First-principles data

Q: What does r2SCAN meta-GGA give for Mg3Pd in P6_3cm?
A: The atomic volume is 19.2 Å3/atom.
In the lab, it shows a volume of 19.39 Å³/atom (293 K, diffraction).

Task: estimate the DFT (PBEsol) result for Co2VGa in Fm-3m.
Answer: ΔE for the lowest-energy site swap of two unlike atoms 0.99 eV

Q: What does HSE06 hybrid DFT give for three-coordinated O vacancy next to a pair of Sc dopants in the HfO2 layer of a HfO2 (4 nm)/SiO2 (4.5 nm) stack?
A: The E_binding is 1.69 eV.

Q: What does r2SCAN give for gallium-doped germanium grown at 800 °C with a dopant concentration of 10^20.11 cm⁻³ (remark: in holes, at the solubility limit)?
A: The log10 of the doping limit in cm⁻³ is 20.88.